Computed values

According to DFT (r2SCAN), ScTa2Os5B2 (No. 127) has a mass density of 16.93 g/cm³, a decomposition energy ΔEd (compound minus competing phases) of 86 meV/atom, a cohesive energy Ec of 7.72 eV/atom and an electronic DOS g(EF) of 0.39 per eV per atom.

When MgGeO3 (ilmenite, R-3) is measured, the density is 4.97 g/cm³. At the DFT (r2SCAN) level, clinopyroxene MgGeO3 (C2/c) shows a mass density of 4.43 g/cm³, a decomposition energy ΔEd (compound minus competing phases) of -8 meV/atom and a cohesive energy Ec of 5.17 eV/atom.

According to DFT (r2SCAN), Co10Ge3Si3 (P-62m) has a magnetic moment of 0.7 Bohr magnetons per atom.

In the lab, AlPO4 (P3121) shows a volume of 12.89 Å³/atom (diffraction). According to r²SCAN+rVV10, AlPO4 (P-4n2) has a V/N of 16 Å^3/atom.